First-principles data

Within mBJ, Ba4Zr3O10 in I4/mmm, tetragonal is found to have a CBM effective mass of 0.63 mₑ.
Within SCAN+rVV10, Pd3Sn in P6_3/mmc, hexagonal (constrained to the Ag3Sn lattice) is found to have a density of states within about 0.2 eV of the Fermi energy of 0.400 states/eV per atom.
HfTiGe in P-62m was studied in PET-MAD-S 1.6 (machine-learned potential) (remark: without LO-TO splitting), where its ω_max(Γ) equals 301 cm⁻¹.
Hf2ZrNi4Si4 in Immm was studied in MACE-MPA-0 (machine-learned potential), where its incompressibility equals 172 GPa.
Li3ScAs2 in P-3m1 was studied in r2SCAN+SOC, where its density of states within about 0.2 eV of the Fermi energy equals 0.031 states/eV per atom.
Within r2SCAN+rVV10, Pb3Cl4Br2 in P-3m1, trigonal is found to have a calculated band gap of 3.35 eV.
Ge4Si3C in R3m, rhombohedral (biaxially strained by +3% in the (11-20) plane) was studied in GFN1-xTB (tight binding), where its calculated band gap equals 0.00 eV.
MgHgZn2TeSe3 in Cm, monoclinic (Cm ordering, 67% unlike pairs) was studied in HSE06 hybrid DFT, where its V/N equals 26.9 Å³/atom.
Within HSE06 hybrid DFT, BaCuCrAs2 in I-4m2 (spins up-up-down) is found to have a density of states within about 0.4 eV of the Fermi energy of 0.315 states/eV per atom, a spin polarisation near the Fermi level of 16.27 % and a maximum local spin moment of 3.328 μ_B.
CaAgCl6 in R-3m, rhombohedral was studied in r2SCAN meta-GGA, where its density of states within about 0.2 eV of the Fermi energy equals 0.259 states/eV per atom.
C12H12Br2Cl2CuN2 in P-1 was studied in HSE06+D3(BJ), where its maximum local spin moment equals 0.617 μ_B.
Fe4N3 in I4/mmm, tetragonal ((110)-layered antiferromagnetic order) was studied in rMS-RPBEl (remark: doubtful: the run may have ended in a false, metastable or unconverged electronic or spin state), where its net magnetic moment μ equals 0.28 μ_B/atom.
Cu3BiO6 in Cmmm, orthorhombic was studied in WC, where its calculated band gap equals 0.00 eV.
Within vdW-DF-C09, AuHSe in P-1, triclinic is found to have a lowest Γ-point phonon frequency excluding acoustic modes (imaginary reported as negative) of 88.00 cm⁻¹.
Within r2SCAN+D3(BJ), PdO2F5 in P1, triclinic (uniaxial strain ε = +2.4% along [001]) is found to have a V/N of 12.3 Å³/atom.
BiSbSe3 in C2/m, monoclinic was studied in PET-OMAD-S (machine-learned potential) (remark: doubtful: it relaxed to a cell whose proportions differ from the given one's by over 8%; without LO-TO splitting), where its ω_max(Γ) equals 186 cm⁻¹.
In experiments on C2H6O6 (P21/c) at ambient pressure, the highest zone-centre phonon is 3498 cm⁻¹ (295 K, polarized infrared reflectance). C2H6O6 in P21/c (at 6 GPa) was studied in r2SCAN+D3(BJ) (remark: without LO-TO splitting), where its ω_max(Γ) equals 3141 cm⁻¹.
Measurements on unstrained TaNi3 (Pmmn) find a volume of 12.34 Å³/atom (diffraction). Within SevenNet-l3i5 (machine-learned potential), delta-TaNi3 (uniaxial strain ε = -2% along [100]) is found to have a V/N of 12.2 Å³/atom.
Within HSE06 hybrid DFT, BeSnPSb in Cc, monoclinic is found to have a calculated lowest direct band-gap energy E_dir of 0.890 eV.
Within r2SCAN meta-GGA, Ti4CoNi3Ge4 in I-42m, tetragonal is found to have a density of states within about 0.4 eV of the Fermi energy of 0.592 states/eV per atom.
Within DFT (PBEsol), CuSiAsS in R3m, rhombohedral is found to have a formation energy from the elements of -0.30 eV/atom.
In experiments on Cr2Al (I4/mmm), the density is 5.633 g/cm³ (X-ray). Within DFT (PBEsol), Cr2Al in P-3m1, trigonal (↑↑ spin arrangement) is found to have a lattice parameter a of 4.058 Å, a c of 2.525 Å, a crystal density of 6.040 g/cm^3 and a mean nearest-neighbour distance of 2.450 Å.
Within r2SCAN+D3(BJ), MgAt2 in P-3m1, trigonal is found to have a calculated lowest direct band-gap energy E_dir of 3.022 eV.
Ca2Au2Ga3Al in Cm (+2.4% uniaxial strain along [100]) was studied in DFT (PBEsol), where its V/N equals 19.7 Å³/atom.
Within r2SCAN meta-GGA, Sn2SeS3 in Pmc21 is found to have an optical reflectivity at a wavelength of 589 nm of 45.58 %, a n at 589 nm of 4.349, an Im(ñ) at 589 nm of 1.831, a n at 193 nm of 1.286 and an Im(ñ) at 193 nm of 1.991.
Experimentally, Bi2S3 (Pnma) has a band gap of 1.3 eV (direct). Bi2S3 (bismuth sulfide) in P31c, trigonal was studied in HSE06 hybrid DFT, where its calculated band gap equals 1.69 eV.
Within HSE06 hybrid DFT, Cu2HfSSe2 in C2/m, monoclinic (uniaxial strain ε = -2.4% along [010]) is found to have a calculated band gap of 1.39 eV.
When SiC (moissanite, P63mc) is measured, the refractive index is 2.69 (single crystal). 8H-silicon carbide in P6_3mc, hexagonal was studied in DFT-LDA, where its strong-absorption onset (α = 10 μm⁻¹) equals 4.540 eV, its optical reflectivity at a wavelength of 589 nm equals 22.78 %, its n at 589 nm equals 2.826, its Im(ñ) at 589 nm equals 0.000, its n at 193 nm equals 3.880 and its Im(ñ) at 193 nm equals 1.975.
Within GFN1-xTB (tight binding), ordered Ga0.2Al0.8P in I-4m2, tetragonal is found to have an incompressibility of 67 GPa.
Within r2SCAN meta-GGA, Y3Co2Zn in P4/mmm, tetragonal is found to have a lowest Γ-point phonon frequency excluding acoustic modes (imaginary reported as negative) of 74.95 cm⁻¹.
Within PET-OMat-S (machine-learned potential), V15Fe in Cmmm (remark: without LO-TO splitting) is found to have an ω_max(Γ) of 279 cm⁻¹.
Cd2Zn2S3Se in P3m1, trigonal was studied in GLLB-SC, where its hole effective mass mh* harmonically averaged over directions equals 0.404 mₑ.